Calculated properties

Ga2NiRh3 (space group P-3m1), +2.25% shear strain between [0001] and [11-20] by HISS => density of states within about 0.2 eV of the Fermi energy 0.162 states/eV per atom, electron spin polarization in an energy window around EF -17.12 %, maximum local spin moment 1.481 μ_B, strain energy per atom 2.057 meV atom⁻¹, stress in shear 2.267 GPa
Al2O8PSb (space group Cmmm) by LDA => min. optical phonon freq. at Γ (imag. as negative) 166.7 cm^-1, average high-frequency dielectric constant 3.803, static refractive index n(0) averaged over directions 1.950
AlNi3Ti2 (space group P4/mmm) by HISS => theoretical VBM–CBM gap 0.00 eV
VSTe (space group P3m1) by LDA => magnetic moment 0.36 μB/atom
FLaO3Te (space group P-1), +0.5% uniaxial strain along [100] by HSE06 => theoretical VBM–CBM gap 5.07 eV
CdF6KSc (space group P312) by LDA => E_f -3.26 eV per atom
CoMnSiZr (space group F-43m) by r2SCAN => length of lattice vector a 5.923 Å, density 7.456 g cm⁻³, mean nearest-neighbor separation 2.564 Å, Si–neighbour distance averaged over the 8 closest atoms 2.565 Å
CoPrSi (space group P4/nmm) by MS-B86bl (remark: 4f moments left out) => magnetic moment 0.09 μB/atom
O2Y (space group C2/m), on the lattice of LaO2 by HSE06 => theoretical Eg^dir 5.389 eV
CCu3In (space group Pm-3m) by HSE06 => min. optical phonon freq. at Γ (imag. as negative) 75.37 cm^-1
Cs3RbS2 (space group P-4m2), at 1 GPa by PBEsol => mean atomic volume 39.4 Å³/atom
AlB2-type B2Zr, -2.4% uniaxial strain along [1-100] by SevenNet-l3i5 (machine-learned potential) => mean atomic volume 10.2 Å³/atom [measured: unstrained B2Zr (P6/mmm): volume 10.18 Å³/atom (diffraction)]
Sr2ScSbO6 (space group Fm-3m) by LDA => average high-frequency dielectric constant 4.197, static refractive index n(0) averaged over directions 2.049, signed birefringence (nε − nω) 0.000
AlGaInP3 (space group P63mc) by PBEsol => vt (polycrystal) 3.255 km s⁻¹, elastic-constant Debye temperature TD 385.6 K
MgO6Rh2 (space group P-31m) by rev-vdW-DF2 => mean atomic volume 10.6 Å³/atom
As3PSe2Te4 (space group Cm) by r2SCAN+D3(BJ) => mean atomic volume 26.1 Å³/atom